First-principles data

- Mg6CdZnO8 (space group P4/mmm), under uniaxial strain of +2% in the [001] direction: SevenNet-l3i5 (machine-learned potential) atomic volume 10.5 Å^3/atom
- K4HgP2 (space group R-3m): DFT (PBE) E_f -0.38 eV atom⁻¹
- Ba2F2ClI (space group P4mm), under uniaxial strain of -1% in the [110] direction: r2SCAN meta-GGA calculated energy band gap 4.93 eV
- Rb2AgTaS4 (space group Fddd): PET-MAD-S 1.6 (machine-learned potential) E_f -1.26 eV atom⁻¹
- PtS2 (space group Pa-3): DFT-LDA calculated energy band gap 0.00 eV; vs lab value: PtS2 (P-3m1): band gap = 0.95 eV (layer-type structure)
- HfZrCN (space group P3m1): rSCAN E_f -0.99 eV atom⁻¹
- ordered Sn0.25Si0.75 (space group P-4m2): DFT-LDA density ρ 3.685 g cm⁻³, mean nearest-neighbor separation 2.420 Å, length of lattice vector a 4.004 Å, c lattice constant 5.705 Å, average of the 4 shortest interatomic distances from the Sn site 2.541 Å
- Li3Mg (space group Fm-3m): DFT (PBE) atomic volume 20.3 Å^3/atom
- Ta4MoS8 (space group P-3m1), under uniaxial strain of +2.25% in the [0001] direction: optB88-vdW N(E) within ~0.4 eV of E_F 0.508 states/eV per atom, strain energy 1.627 meV per atom, uniaxial stress (+ tensile, − compressive) 1.152 GPa
- Sn4C3Ge (space group P3m1): DFT (PBEsol) length of lattice vector a 3.667 Å, c lattice constant 12.68 Å, density ρ 6.560 g cm⁻³, mean nearest-neighbor separation 2.240 Å, d_min(C–first shell) 2.183 Å, longest C bond length in the first coordination shell 2.225 Å
- Ti2PtNiGe2 (space group P-4m2): SevenNet-l3i5+D3(BJ) (machine-learned potential) atomic volume 15.9 Å^3/atom
- Cu3TaSe4 (space group P-43m): DFT (PBE) atomic volume 23.7 Å^3/atom
- zinc-blende GaSb (space group F-43m), +3% uniaxial strain along [111]: TPSS (remark: without LO-TO splitting) highest phonon wavenumber at q = 0 (without LO–TO splitting) 209 cm^-1; vs lab value: GaSb (F-43m): highest zone-centre phonon = 226 cm⁻¹ (by Raman scattering, on a bulk sample)
- TaTi2N3 (space group R32): DFT (PBE) N(E) within ~0.2 eV of E_F 0.765 states/eV per atom
- Ba3SrRu2O9 (space group P-3m1): DFT (PBEsol) length of lattice vector a 5.805 Å, c lattice constant 7.281 Å, density ρ 6.611 g cm⁻³, mean nearest-neighbor separation 2.141 Å
- cristobalite-type BAsO4 (space group I-4), (110) biaxial strain, ε = +1.5%: PET-OMat-S (machine-learned potential) strain energy 2.029 meV per atom, average in-plane normal stress (+ tensile, − compressive) 1.785 GPa